DFT results

Na2CaHfTe4 (#10), (001) plane strained biaxially by -2.4%
functional: PET-OMAD-S (machine-learned potential)
remark: without LO-TO splitting
highest-frequency Γ mode without LO–TO splitting: 211 cm⁻¹

SrAg2SiSSe3 (#1)
functional: OFR2
average volume per atom: 23.6 Å³ per atom

Sr3Fe2O5 (#71), P = 2 GPa
functional: SevenNet-l3i5 (machine-learned potential)
average volume per atom: 14.7 Å³ per atom

Sc2AuO2 (#139)
functional: optB88-vdW
calculated Eg: 0.00 eV

CoSnO3 (#148)
functional: r2SCAN
lowest optical phonon frequency at Γ (imaginary shown as negative): 137.0 cm⁻¹

Ba2LaNbO6 (#12), [010] axis strained uniaxially by +2%
functional: r2SCAN
lowest optical phonon frequency at Γ (imaginary shown as negative): 41.39 cm⁻¹
average electronic part of the relative permittivity: 4.479
zero-frequency electronic refractive index (directional average): 2.116

N (#194), [11-20] axis strained uniaxially by +1.5%
functional: DD-PBE0
calculated minimum direct energy gap: 14.56 eV
experiment: N2 (Pa-3): optical gap = 8.5 eV (film, 6 K, VUV absorption)

SrGaH5 (#4), constrained to the BaGaH5 lattice
functional: GW (G0W0 from r²SCAN)
calculated Eg: 5.13 eV

pyrite-type ZnO2, (001) plane strained biaxially by +1%
functional: HSE06
volumetric mass density: 5.487 g/cm³
average nearest-neighbour interatomic distance: 1.666 Å
minimum first-shell distance around O: 1.453 Å
first-shell O bond distance (max.): 1.453 Å
strain along the (001) plane normal: -0.893 %
experiment: unstrained ZnO2 (Pa-3): density = 5.5 g/cm³ (298 K)

AgInGeSe4 (#82), [001] axis strained uniaxially by +1.5%
functional: HSE06
average Poisson strain: -0.536 %

Mg3P2 (#164)
functional: r2SCAN
average volume per atom: 19.3 Å³ per atom
experiment: Mg3P2 (Pn-3m): volume = 20.75 Å³/atom (diffraction)

K2H2Te (#15)
functional: MACE-MPA-0 (machine-learned potential)
remark: without LO-TO splitting
highest-frequency Γ mode without LO–TO splitting: 4148 cm⁻¹

BeZnS2 (Pmn21)
functional: SevenNet-l3i5+D3(BJ) (machine-learned potential)
bulk modulus K: 85 GPa

LaAuZnSb2 (P3m1)
functional: PET-OMat-S (machine-learned potential)
elastic tensor component C44: 20.31 GPa
ν_VRH: 0.295
longitudinal wave speed cL in a polycrystal: 3.301 km/s
transverse sound velocity vt of the polycrystalline aggregate: 1.781 km/s
ΘD (elastic): 193.8 K

SrAl2S4 (#97)
functional: SG4
elastic tensor component C33: 126.8 GPa
elastic tensor component C44: 25.40 GPa
ν_VRH: 0.237
longitudinal wave speed cL in a polycrystal: 5.065 km/s
transverse sound velocity vt of the polycrystalline aggregate: 2.974 km/s
ΘD (elastic): 346.8 K

BaAg2SiSe4 (#121)
functional: DSH
calculated Eg: 1.81 eV
experiment: band gap = 1.83 eV (tetragonal)

TaP4 (#15)
functional: PBEsol
bulk modulus K: 134 GPa

Zr3CuZn2 (P4/mmm), on the lattice of Ti3CuZn2
functional: PBEsol
DOS near EF (about ±0.2 eV): 0.745 states/eV per atom

CsAgCl2 (P4/nmm)
functional: LDA
enthalpy of formation: -1.38 eV/atom

YHfGa6 (#123)
functional: MS2
remark: doubtful
DOS near EF (about ±0.2 eV): 0.261 states/eV per atom

Mg2Sc2MoWO8 (#12)
functional: PET-OMat-S (machine-learned potential)
remark: not the ground state; doubtful: it relaxed to a cell whose proportions differ from the given one's by over 8%
average volume per atom: 12.5 Å³ per atom

HfTiRu2 (#225), (001) plane strained biaxially by +2.4%
functional: PBEsol+SOC
DOS near EF (about ±0.2 eV): 0.241 states/eV per atom
mean Fermi speed: 4.096 10⁵ m/s

MgYSn2 (#123), +2.25% [001]/[110] shear strain
functional: optB88-vdW
DOS near EF (about ±0.2 eV): 0.465 states/eV per atom
mean Fermi speed: 7.272 10⁵ m/s
strain-induced change in total energy: 0.800 meV per atom
shear stress τ: 0.426 GPa

InSb3P2As2 (#8)
functional: PBEsol
average volume per atom: 26.3 Å³ per atom

fluorite-type PtSn2, (110) plane strained biaxially by -2.4%
functional: HSE06
average volume per atom: 22.1 Å³ per atom
experiment: unstrained PtSn2 (Fm-3m): volume = 22.25 Å³/atom (diffraction)

BaS (#194)
functional: DD-RSH-CAM
calculated minimum direct energy gap: 3.783 eV
experiment: BaS (NaCl type, Fm-3m): smallest direct gap = 3.94 eV (single crystal, 2 K, direct gap at X point)

CoRu3Sn8 (#89)
functional: PBEsol
calculated Eg: 0.00 eV

Pd4CuAuSn4 (#12)
functional: PBEsol
bulk modulus K: 118 GPa

Nb5Zn (#189)
functional: HSE06
DOS near EF (about ±0.2 eV): 0.986 states/eV per atom

PdNiIn2 (#225)
functional: PBEsol
elastic tensor component C44: 58.48 GPa
ν_VRH: 0.385
longitudinal wave speed cL in a polycrystal: 4.245 km/s
transverse sound velocity vt of the polycrystalline aggregate: 1.838 km/s
ΘD (elastic): 244.6 K

ZrSb2 (P4/nmm)
functional: HISS
calculated Eg: 0.00 eV

MgCuP (#129)
functional: WC
remark: doubtful: the gap is so narrow that the bands may be crossed or inverted
calculated minimum direct energy gap: 0.359 eV